Calculated properties

Crystal & Symmetry & Functional & Remark & Result & lab value \\
\hline
perovskite lutetium chromite & - & r²SCAN & - & largest site-resolved magnetic moment 2.34 μ_B; net magnetization 0.00 T; min(E$_{non}$-FM) − E$_{FM}$ -26 meV per magnetic atom & ordered moment = 2.76 μB (orthorhombic perovskite (GdFeO3 type), for Cr, 1.5 K, neutron powder diffraction) \\
LiNiVF6 & P42nm & r²SCAN & - & largest site-resolved magnetic moment 1.71 μ_B; net magnetization 0.00 T & - \\
Sr2CuO3 & Immm & r²SCAN+rVV10 & - & largest site-resolved magnetic moment 0.46 μ_B; net magnetization 0.00 T; min(E$_{non}$-FM) − E$_{FM}$ -74 meV per magnetic atom & ordered moment = 0.06 μB (for Cu) \\
Gd4Zr3O12 & P-1 & r²SCAN & - & largest site-resolved magnetic moment 6.84 μ_B; net magnetization 0.00 T; min(E$_{non}$-FM) − E$_{FM}$ -3 meV per magnetic atom & - \\
GdIr$_2$Sn & #225 & PBE & - & largest site-resolved magnetic moment 6.92 μ_B; net magnetization 0.97 T; magnitude of the spin polarisation P at the Fermi energy 18 % & - \\
Cs3Mn2F9 & Cm & r²SCAN+U+rVV10 & the magnetic order is undecided & largest site-resolved magnetic moment 3.23 μ_B; net magnetization 0.37 T; min(E$_{non}$-FM) − E$_{FM}$ 0.0 meV per magnetic atom & - \\
V2SbTe & Pmm2 & PBEsol & - & largest site-resolved magnetic moment 1.78 μ_B; net magnetization 0.00 T; magnitude of the spin polarisation P at the Fermi energy 0.0 %; min(E$_{non}$-FM) − E$_{FM}$ -67 meV per magnetic atom & - \\
ThNi$_3$Pd$_2$ & #65 & r²SCAN & - & largest site-resolved magnetic moment 0.50 μ_B; net magnetization 0.13 T; magnitude of the spin polarisation P at the Fermi energy 42 %; min(E$_{non}$-FM) − E$_{FM}$ 12 meV per magnetic atom & - \\
Li$_2$Ag$_3$Ni$_2$F$_{10}$ & #139 & r²SCAN+U & the magnetic order is undecided & largest site-resolved magnetic moment 1.73 μ_B; net magnetization 0.06 T; min(E$_{non}$-FM) − E$_{FM}$ -23 meV per magnetic atom & - \\
FeTeI & #31 & r²SCAN+rVV10 & - & largest site-resolved magnetic moment 3.45 μ_B; net magnetization 0.00 T; min(E$_{non}$-FM) − E$_{FM}$ -342 meV per magnetic atom & - \\
MoO(OH)$_2$·H$_2$O & #7 & r²SCAN+U+rVV10 & - & largest site-resolved magnetic moment 0.96 μ_B; net magnetization 0.00 T; min(E$_{non}$-FM) − E$_{FM}$ -10 meV per magnetic atom & - \\
Pr$_3$Ru$_3$I & #189 & r²SCAN & 4f moments left out; the magnetic order is undecided & largest site-resolved magnetic moment 0.55 μ_B; net magnetization 0.08 T; magnitude of the spin polarisation P at the Fermi energy 13 %; min(E$_{non}$-FM) − E$_{FM}$ 5 meV per magnetic atom & - \\
K$_3$Fe$_2$Cl$_7$F$_2$ & #8 & r²SCAN+U+rVV10 & - & largest site-resolved magnetic moment 3.86 μ_B; net magnetization 0.00 T; min(E$_{non}$-FM) − E$_{FM}$ -58.6 meV per magnetic atom & - \\
Ag2Mn3O8 & C2/m & r²SCAN+U & - & largest site-resolved magnetic moment 2.68 μ_B; net magnetization 0.55 T; magnitude of the spin polarisation P at the Fermi energy 100 %; min(E$_{non}$-FM) − E$_{FM}$ 7 meV per magnetic atom & - \\
Mn$_2$Co$_4$InSb & #123 & PBE & - & largest site-resolved magnetic moment 3.22 μ_B; net magnetization 1.09 T; magnitude of the spin polarisation P at the Fermi energy 75 %; min(E$_{non}$-FM) − E$_{FM}$ 121 meV per magnetic atom & - \\
KCrBr$_2$F$_2$ & #13 & r²SCAN+U & the magnetic order is undecided & largest site-resolved magnetic moment 2.47 μ_B; net magnetization 0.24 T; min(E$_{non}$-FM) − E$_{FM}$ 0.0 meV per magnetic atom & - \\